Ba2ZrTiO6 (P4/mmm), +3% uniaxial strain along [110] by r2SCAN meta-GGA => harmonic mean of the directional hole effective masses 1.339 mₑ, energy relative to the unstrained structure 9.518 meV atom⁻¹, uniaxial stress (+ tensile, − compressive) 7.580 GPa
FeMn3Zn4 (P4/mmm), +1% biaxial strain in the (001) plane by DFT (PBEsol) => strain component in the direction normal to (001) -1.380 %
LaNi4Cu (P-6m2) by optB88-vdW (remark: doubtful: it includes the strain energy of another functional's geometry) => E_f -0.30 eV/atom [experiment: LaNi4Cu (P6/mmm): formation enthalpy = -34.2 kcal/mol (298 K, aluminum solution calorimetry)]
4H-silicon, +2% biaxial strain in the (11-20) plane by GFN1-xTB (tight binding) => calculated band gap E_g 0.46 eV [experiment: unstrained Si (diamond cubic, Fd-3m): band gap = 1.12 eV (300 K, absorptance spectroscopy with Tauc analysis)]
TeMoO6 (P4mm) by DFT (PBE) (remark: without LO-TO splitting) => highest-frequency Γ mode without LO–TO splitting 916 1/cm
SnGe2N4 (Imma) by PET-MAD-S 1.6 (machine-learned potential) => lowest zone-center optical phonon frequency (negative if imaginary) 109.0 1/cm
AuSn8Sb (C222) by DFT (PBE) => E_f 0.05 eV/atom
LuScAlN3 (I4mm) by DFT (PBE) => density 6.988 g/cc, mean distance to the closest neighbouring atom 2.088 Å, a-axis lattice constant 3.217 Å, unit cell dimension c 13.27 Å, average nearest-neighbor distance at the 6-coordinate Lu site 2.284 Å
thallium cadmium triiodide (Cmcm) by WC (remark: doubtful) => electron effective mass 0.91 mₑ
Ba2Sr2Sn3Si5 (Cm) by r2SCAN meta-GGA => E_f -0.43 eV/atom
α-cesium chloride, -1% biaxial strain in the (111) plane by DFT (PBEsol) => static ε_r 8.2 [experiment: unstrained CsCl (Pm-3m): static permittivity = 7.2]
Fe3Ga3N4Cl4 (Imm2), +2.4% biaxial strain in the (001) plane by DFT (PBEsol) => cell volume per atom 14.7 Å^3/atom
GeSi2O6 (C2), -1.2% uniaxial strain along [100] by DFT (PBE) => energy relative to the unstrained structure 0.511 meV atom⁻¹, uniaxial stress (+ tensile, − compressive) -0.739 GPa
cubic PbVO3, spins alternating (111) planes by HSE03 => calculated band gap E_g 0.00 eV
LaAlMnO5 (P31) by PBE+U => max. atomic spin moment m_s 3.030 μB
Ag6AlBi (Pmm2) by DFT (PBE) => a-axis lattice constant 4.709 Å, lattice parameter b 6.519 Å, unit cell dimension c 5.024 Å, density 9.510 g/cc, mean distance to the closest neighbouring atom 2.886 Å
InBP2 (P-4m2), +3% biaxial strain in the (001) plane, other dimensions held by GW (G0W0@PBE) => calculated band gap E_g 0.84 eV
Ni3Sn4 (C2/m), at 6 GPa by DFT-LDA => average DOS within approximately ±0.2 eV of the Fermi level 0.371 states/eV per atom
V2TaMoO8 (Cmmm), -1.5% uniaxial strain along [100] by DFT (PBE) => magnetic moment per atom 0.41 μ_B/atom
ordered PbS0.125Se0.875 (Pmmm) by DFT-LDA => G_H 33.36 GPa, Young's modulus (Voigt–Reuss–Hill average) 84.74 GPa, Hill-averaged Poisson ratio 0.270
SrMnBi2 (P4/nmm) by revPBE => magnetic moment per atom 0.00 μ_B/atom
In5Sn (C2/m) by DFT (PBEsol) => cell volume per atom 25.8 Å^3/atom
CuAlTe2 (P3m1), -3% biaxial strain in the (0001) plane by PET-OMAD-S (machine-learned potential) => cell volume per atom 26.1 Å^3/atom
strontium zirconate (Cmcm) by r2SCAN meta-GGA (remark: doubtful: it includes the strain energy of another functional's geometry) => E_f -3.64 eV/atom [experiment: SrZrO3 (Pnma): formation enthalpy = -1767.3 kJ/mol (298 K)]
rutile tin dioxide (P4_2/mnm) by optB88-vdW => harmonic mean of the directional hole effective masses 1.574 mₑ
MoReS4 (P-3m1), at 2 GPa by r²SCAN+rVV10 => calculated band gap E_g 0.00 eV
Ge3Si3N8 (P-6) by PET-OMAD-S+D3(BJ) (machine-learned potential) => cell volume per atom 11.2 Å^3/atom
ScInGaAlO6 (R3), -3% biaxial strain in the (0001) plane by GLLB-SC => calculated band gap E_g 5.67 eV
AlB3N4 (Pmm2), at 0.5 GPa by rev-vdW-DF2 => calculated smallest valence-to-conduction band gap at the same k-point 3.050 eV
ordered Mg0.5Cd0.5Al2O4 (F-43m) by DFT (PBEsol) => cell volume per atom 10.1 Å^3/atom
B2 ZnSc (Pm-3m) by DFT (PBE) => calculated band gap E_g 0.00 eV
yttrium chloride (P6_3/m), -1.6% uniaxial strain along [0001] by r2SCAN meta-GGA => energy relative to the unstrained structure 0.241 meV atom⁻¹, uniaxial stress (+ tensile, − compressive) -0.408 GPa